FeVMoO7 (P-1); r2SCAN+U; Λ_50 (r2SCAN+U phonon BTE, 300 K): 1.8 nm; four-phonon contribution to the total scattering rate of heat-carrying phonons at 300 K (BTE, r2SCAN+U): 36.3 %; κ_L/κ_L,bulk for 50 nm grains at 300 K (r2SCAN+U): 91.2 %
RbLa2Mn2O7 (I4/mmm); r2SCAN+U; shear modulus μ: 72 GPa; Young's modulus E: 186 GPa
NaCaP (P-62m); r2SCAN0; clamped-ion dielectric permittivity ε(∞): 6.25; lowest optical phonon frequency at Γ: 134 cm^-1; highest zone-centre phonon wavenumber with the longitudinal-optical (LO) correction: 329 cm^-1
CaPb3Se4 (Pm-3m), (110) surface; r2SCAN+rVV10; surface energy σ: 0.51 J/m²
Lu3B5O12 (Pmna); r²SCAN; B_0: 211 GPa
Co2Ge (Pnma); r2SCAN, from the optical spectrum; plasma frequency of the conduction electrons: 3.29 eV
NiTiO3 (R3c); r2SCAN+U; mean atomic volume: 10.1 Å³ per atom; vs observed: NiTiO3 (R-3): volume = 10.08 Å³/atom (diffraction)
Nd2Ru3Pd (R-3m); r²SCAN; shear modulus μ: 43 GPa; Young's modulus E: 119 GPa
SnS (Pnma); HSE06+D3; E_form: -0.54 eV per atom; vs observed: formation enthalpy = -100 kJ/mol (298 K)
Ca2Bi2Se5 (P-3m1), (0001) surface; r²SCAN; ionization potential: 6.33 eV
La3BiO6 (C2/m); r²SCAN; density ρ: 7.32 g/cm^3; formation energy ΔE_cp relative to the most competing phases: 27 meV atom⁻¹; cohesive energy: 6.20 eV per atom
Pa3Al (I4/mmm); r²SCAN; density ρ: 13.14 g/cm^3; formation energy ΔE_cp relative to the most competing phases: 32 meV atom⁻¹; cohesive energy: 5.81 eV per atom; DOS at E_F: 1.59 per eV per atom